compound	space group	expt.	functional	calculated lowest direct bandgap [eV]
rhombohedral ZrNCl (zirconium nitride chloride)	R3̄m, rhombohedral	smallest direct gap 3.4 eV (at an unstated temperature, by optical absorption)	DFT-LDA	2.062